Simulation summary

Crystal & Space group & Functional & Remark & Result & lab value \\
\hline
ZrAmSr$_{2}$O$_{6}$ & P4/mmm & r2SCAN meta-GGA & - & maximum local magnetic moment 4.43 Bohr magnetons; saturation magnetisation μ_0M_s 0.00 T & - \\
Co$_{6}$LiGe$_{6}$ & P6/mmm & r2SCAN meta-GGA & - & maximum local magnetic moment 0.93 Bohr magnetons; saturation magnetisation μ_0M_s 0.09 T; magnitude of the spin polarization at the Fermi level 10 %; magnetic energy difference ΔE = E$_{other}$ − E$_{FM}$ (lowest-energy other order) -8 meV per magnetic atom & - \\
RuNiBa$_{2}$O$_{6}$ & Fm-3m & r2SCAN meta-GGA & - & maximum local magnetic moment 1.68 Bohr magnetons; saturation magnetisation μ_0M_s 0.36 T; magnitude of the spin polarization at the Fermi level 100 %; magnetic energy difference ΔE = E$_{other}$ − E$_{FM}$ (lowest-energy other order) 12 meV per magnetic atom & - \\
Ni2Ir & Cmcm & r2SCAN meta-GGA & - & maximum local magnetic moment 0.82 Bohr magnetons; saturation magnetisation μ_0M_s 0.65 T; magnitude of the spin polarization at the Fermi level 39 %; magnetic energy difference ΔE = E$_{other}$ − E$_{FM}$ (lowest-energy other order) 5 meV per magnetic atom & - \\
Ta$_{2}$Co$_{4}$O$_{9}$ & P-3c1 & r²SCAN+U+rVV10 & the magnetic order is undecided & maximum local magnetic moment 2.59 Bohr magnetons; saturation magnetisation μ_0M_s 0.00 T; magnetic energy difference ΔE = E$_{other}$ − E$_{FM}$ (lowest-energy other order) -3 meV per magnetic atom & ordered moment = 2.74 μB (single crystal, for Co, single-crystal neutron diffraction at 15 K) \\
Co$_{9}$Ge$_{4}$B$_{2}$ & I-42m & r2SCAN meta-GGA & - & maximum local magnetic moment 0.94 Bohr magnetons; saturation magnetisation μ_0M_s 0.50 T; magnitude of the spin polarization at the Fermi level 14 %; magnetic energy difference ΔE = E$_{other}$ − E$_{FM}$ (lowest-energy other order) 20 meV per magnetic atom & - \\
Cr2SiO5 & I41/amd & r2SCAN meta-GGA & - & maximum local magnetic moment 2.37 Bohr magnetons; saturation magnetisation μ_0M_s 0.00 T; magnetic energy difference ΔE = E$_{other}$ − E$_{FM}$ (lowest-energy other order) -95 meV per magnetic atom & - \\
CuTi$_{2}$O$_{10}$P$_{2}$ & P2$_{1}$/c & r²SCAN+U & the magnetic order is undecided & maximum local magnetic moment 0.70 Bohr magnetons; saturation magnetisation μ_0M_s 0.07 T; magnetic energy difference ΔE = E$_{other}$ − E$_{FM}$ (lowest-energy other order) -1 meV per magnetic atom & - \\
WGd$_{2}$O$_{6}$ & P2$_{1}$2$_{1}$2$_{1}$ & r2SCAN meta-GGA & the magnetic order is undecided & maximum local magnetic moment 6.87 Bohr magnetons; saturation magnetisation μ_0M_s 0.00 T; magnetic energy difference ΔE = E$_{other}$ − E$_{FM}$ (lowest-energy other order) -1 meV per magnetic atom & - \\
FeNbGe & P-62m & r²SCAN+rVV10 & - & maximum local magnetic moment 2.44 Bohr magnetons; saturation magnetisation μ_0M_s 0.00 T; magnitude of the spin polarization at the Fermi level 0.00 %; magnetic energy difference ΔE = E$_{other}$ − E$_{FM}$ (lowest-energy other order) -134 meV per magnetic atom & - \\
scheelite-type sodium cerium double molybdate & I-4 & r²SCAN+U & the magnetic order is undecided & maximum local magnetic moment 0.94 Bohr magnetons; saturation magnetisation μ_0M_s 0.07 T; magnetic energy difference ΔE = E$_{other}$ − E$_{FM}$ (lowest-energy other order) 0.0 meV per magnetic atom & - \\
Fe7Ti3O15 & Cc & r²SCAN+U & - & maximum local magnetic moment 3.93 Bohr magnetons; saturation magnetisation μ_0M_s 0.00 T; magnetic energy difference ΔE = E$_{other}$ − E$_{FM}$ (lowest-energy other order) -77 meV per magnetic atom & - \\
ZnPm$_{6}$Se$_{4}$ & Cmcm & r²SCAN+rVV10 & 4f moments left out; the magnetic order is undecided & maximum local magnetic moment 0.08 Bohr magnetons; saturation magnetisation μ_0M_s 0.03 T; magnitude of the spin polarization at the Fermi level 1 % & - \\
MnCaF$_{6}$ & R-3 & r2SCAN meta-GGA & the magnetic order is undecided & maximum local magnetic moment 2.43 Bohr magnetons; saturation magnetisation μ_0M_s 0.32 T; magnetic energy difference ΔE = E$_{other}$ − E$_{FM}$ (lowest-energy other order) 0.0 meV per magnetic atom & - \\
Bi$_{2}$CoTi$_{4}$ & I4/mcm & r2SCAN meta-GGA & the magnetic order is undecided & maximum local magnetic moment 0.40 Bohr magnetons; saturation magnetisation μ_0M_s 0.00 T; magnitude of the spin polarization at the Fermi level 0.00 %; magnetic energy difference ΔE = E$_{other}$ − E$_{FM}$ (lowest-energy other order) -4 meV per magnetic atom & - \\
BiY$_{2}$ & P4/nmm & r²SCAN+rVV10 & the magnetic order is undecided & maximum local magnetic moment 0.25 Bohr magnetons; saturation magnetisation μ_0M_s 0.04 T; magnitude of the spin polarization at the Fermi level 20 %; magnetic energy difference ΔE = E$_{other}$ − E$_{FM}$ (lowest-energy other order) 3 meV per magnetic atom & - \\
NiS$_{3}$O$_{9}$ & Cc & r²SCAN+U & - & maximum local magnetic moment 1.74 Bohr magnetons; saturation magnetisation μ_0M_s 0.00 T; magnetic energy difference ΔE = E$_{other}$ − E$_{FM}$ (lowest-energy other order) -2 meV per magnetic atom & - \\
FeCsSiO$_{4}$ & Pna2$_{1}$ & r2SCAN meta-GGA & - & maximum local magnetic moment 3.70 Bohr magnetons; saturation magnetisation μ_0M_s 0.00 T; magnetic energy difference ΔE = E$_{other}$ − E$_{FM}$ (lowest-energy other order) -21 meV per magnetic atom & - \\
Bi$_{2}$Pu & Cmcm & r²SCAN+rVV10 & - & maximum local magnetic moment 5.22 Bohr magnetons; magnetic energy difference ΔE = E$_{other}$ − E$_{FM}$ (lowest-energy other order) -40 meV per magnetic atom & - \\
CuInVO5 & P21/c & r²SCAN+U & - & maximum local magnetic moment 0.72 Bohr magnetons; saturation magnetisation μ_0M_s 0.00 T; magnetic energy difference ΔE = E$_{other}$ − E$_{FM}$ (lowest-energy other order) -1 meV per magnetic atom & - \\
6H-strontium manganese trioxide & - & r2SCAN meta-GGA & - & maximum local magnetic moment 2.39 Bohr magnetons; saturation magnetisation μ_0M_s 0.00 T; magnetic energy difference ΔE = E$_{other}$ − E$_{FM}$ (lowest-energy other order) -97 meV per magnetic atom & SrMnO3 (cubic perovskite, Pm-3m): ordered moment = 2.6 μB (for Mn) \\
monoclinic Cr$_{3}$Se$_{4}$ & - & r2SCAN meta-GGA & - & maximum local magnetic moment 3.39 Bohr magnetons; saturation magnetisation μ_0M_s 0.83 T; magnitude of the spin polarization at the Fermi level 100 %; magnetic energy difference ΔE = E$_{other}$ − E$_{FM}$ (lowest-energy other order) 22 meV per magnetic atom & ordered moment = 4 μB (for Cr, 4.2 K, Cr I site) \\
alpha-MnMoO4-type chromium(III) vanadate & - & r2SCAN meta-GGA & - & maximum local magnetic moment 2.29 Bohr magnetons; saturation magnetisation μ_0M_s 0.00 T; magnetic energy difference ΔE = E$_{other}$ − E$_{FM}$ (lowest-energy other order) -8 meV per magnetic atom & CrVO4 (Cmcm): ordered moment = 2.1 μB (powder, for Cr, 4.2 K, low-resolution neutron diffraction) \\
MgTm$_{2}$C & R-3m & r2SCAN meta-GGA & 4f moments left out; the magnetic order is undecided & maximum local magnetic moment 0.06 Bohr magnetons; saturation magnetisation μ_0M_s 0.08 T; magnitude of the spin polarization at the Fermi level 0.00 % & - \\
FeBi$_{3}$O$_{7}$ & P2$_{1}$ & r²SCAN+U & - & maximum local magnetic moment 3.90 Bohr magnetons; saturation magnetisation μ_0M_s 0.00 T; magnetic energy difference ΔE = E$_{other}$ − E$_{FM}$ (lowest-energy other order) -35 meV per magnetic atom & - \\
La$_{4}$O & Pm-3m & r²SCAN+rVV10 & - & maximum local magnetic moment 0.08 Bohr magnetons; saturation magnetisation μ_0M_s 0.03 T; magnitude of the spin polarization at the Fermi level 7 % & - \\
Al2VO5 & Cmcm & r2SCAN meta-GGA & the magnetic order is undecided & maximum local magnetic moment 0.77 Bohr magnetons; magnetic energy difference ΔE = E$_{other}$ − E$_{FM}$ (lowest-energy other order) 1 meV per magnetic atom & - \\
PuIr3B2 & P6/mmm & r2SCAN meta-GGA & - & maximum local magnetic moment 4.93 Bohr magnetons; saturation magnetisation μ_0M_s 0.00 T; magnitude of the spin polarization at the Fermi level 0.00 %; magnetic energy difference ΔE = E$_{other}$ − E$_{FM}$ (lowest-energy other order) -9 meV per magnetic atom & - \\
Fe$_{2}$LaSr$_{2}$O$_{7}$ & I4/mmm & r²SCAN+U & the magnetic order is undecided & maximum local magnetic moment 3.73 Bohr magnetons; saturation magnetisation μ_0M_s 0.69 T; magnitude of the spin polarization at the Fermi level 100 %; magnetic energy difference ΔE = E$_{other}$ − E$_{FM}$ (lowest-energy other order) 0.0 meV per magnetic atom & - \\
MnMgSe$_{2}$ & R-3m & r2SCAN meta-GGA & - & maximum local magnetic moment 4.45 Bohr magnetons; saturation magnetisation μ_0M_s 0.00 T; magnetic energy difference ΔE = E$_{other}$ − E$_{FM}$ (lowest-energy other order) -21 meV per magnetic atom & - \\
Ti$_{5}$Fe$_{7}$O$_{18}$ & P1 & r²SCAN+U & - & maximum local magnetic moment 3.94 Bohr magnetons; saturation magnetisation μ_0M_s 0.74 T; magnetic energy difference ΔE = E$_{other}$ − E$_{FM}$ (lowest-energy other order) -43 meV per magnetic atom & - \\
InCuF$_{6}$ & R-3 & r²SCAN+U & - & maximum local magnetic moment 1.25 Bohr magnetons; saturation magnetisation μ_0M_s 0.00 T; magnetic energy difference ΔE = E$_{other}$ − E$_{FM}$ (lowest-energy other order) -3 meV per magnetic atom & - \\